DFT results

crystal & space group & system & method & calculated band gap [eV] & measured \\
\hline
Ba4Sr2Ta2O11 & Cm & - & HSE06 & 4.70 & - \\
RbBaAlF6 & P3m1, no. 156 & - & HSE06 & 10.20 & - \\
lithium metatitanate & P4/nmm, no. 129 & - & r²SCAN & 2.59 & - \\
cubic double perovskite Ba2YbTaO6 & - & - & HSE06 & 4.91 & - \\
CsNbN2 & I-42d, no. 122 & - & HSE06 & 2.67 & - \\
NaClO4 & F-43m & - & r²SCAN & 6.34 & - \\
LiBaAsP6 & P21/m, no. 11 & - & HSE06 & 2.22 & - \\
TlCaF5 & P4/mmm, no. 123 & - & HSE06 & 3.13 & - \\
Ba5HTe2F7 & P1, no. 1 & - & HSE06 & 2.15 & - \\
CsKPtP2 & Cmcm, no. 63 & - & r2SCANh & 1.78 & - \\
alpha-LiNH2 & I-4 & - & HSE06 & 4.81 & - \\
RbScSiO4 & R-3, no. 148 & - & DD-r2SCANH with spin-orbit coupling & 7.07 & - \\
K2SiAs2 & Ibam, no. 72 & - & HSEsol & 1.67 & - \\
InWO3F3 & R3, no. 146 & - & HSE06 & 5.56 & - \\
CsKCa2F6 & P4/mmm, no. 123 & - & r2SCAN0 & 10.09 & - \\
MoSi2O5(AsO4) & P21/c, no. 14 & - & r2SCAN+U & 2.77 & - \\
Ruddlesden-Popper Sr2HfO4 & I4/mmm & - & DD-r2SCANH with spin-orbit coupling & 6.52 & - \\
TlCdCl3 & Pnma & - & HSE06 & 4.07 & - \\
copper barium tin selenide & Ama2, no. 40 & - & HSE06 & 1.57 & band gap = 1.72 eV (orthorhombic) \\
Rb5Sc3Mo2S10 & C2/m, no. 12 & - & r²SCAN & 1.16 & - \\
BaAl2Si2 & I4/mmm, no. 139 & - & r2SCAN+rVV10 & 0.00 & - \\
MnSnO4 & I41md, no. 109 & - & r2SCAN+U & 1.12 & - \\
MnTiF8 & C2/m, no. 12 & - & r2SCAN+U & 2.03 & - \\
AlSiCN & P3m1, no. 156 & - & evGW0 & 4.55 & - \\
BaAlH5 & Pna21, no. 33 & - & an optimally tuned hybrid with spin-orbit coupling & 4.65 & - \\
CsY3As2S2 & R-3m, no. 166 & - & r²SCAN & 0.48 & - \\
KAuTe2 & P4/mbm, no. 127 & - & HSE06 & 1.21 & - \\
defect chalcopyrite zinc gallium selenide & - & - & r2SCANh & 2.63 & band gap = 2.2 eV (defect chalcopyrite, 298 K, approximate) \\
NbGeSb & P4/nmm, no. 129 & - & HSE06 & 0.00 & - \\
Ge2VO6 & P42/mnm, no. 136 & - & PBE & 0.57 & - \\
beryllium silicate & I-42d, no. 122 & - & PBE & 5.84 & Be2SiO4 (R-3): band gap = 8.5 eV (single crystal, 300 K, estimate from VUV reflection and luminescence excitation spectra) \\
LiCuAl2 & Cmcm, no. 63 & non-spin-polarized & r²SCAN & 0.00 & - \\